With SevenNet-0 (machine-learned potential), we obtain for Sn$_5$Se$_4$ (I4/m) (remark: without LO-TO splitting) a top zone-centre optical mode of 173 cm^-1. Calculations on Co$_3$MnTe$_2$Se$_2$ (Cmm2) with PBEsol (remark: without LO-TO splitting) yield a top zone-centre optical mode of 311 cm^-1. With MACE-MPA-0 (machine-learned potential), we obtain for Pt2Cu3Al5 (P4/mmm) (remark: without LO-TO splitting) a top zone-centre optical mode of 347 cm^-1. Calculations on PdPt$_2$Fe (Pmmm) with PET-OMat-S (machine-learned potential) (remark: without LO-TO splitting) yield a top zone-centre optical mode of 215 cm^-1. With PET-OMat-S (machine-learned potential), we obtain for In$_2$K$_2$S$_3$Te (C2) (remark: without LO-TO splitting) a top zone-centre optical mode of 317 cm^-1. Calculations on CdK$_2$Rb$_2$P$_2$ (R$\bar{3}$m) with PET-OMat-S (machine-learned potential) (remark: without LO-TO splitting) yield a top zone-centre optical mode of 324 cm^-1. As measured, CS2 (Cmce) at ambient pressure has a highest zone-centre phonon of 1530 cm⁻¹ (ATR infrared). With LDA, we obtain for CS2 (Cmce) (at 1 GPa) (remark: without LO-TO splitting) a top zone-centre optical mode of 1552 cm^-1. With PET-OMat-S (machine-learned potential), we obtain for Zn$_{10}$NiMg (Imm2) (remark: without LO-TO splitting) a top zone-centre optical mode of 281 cm^-1.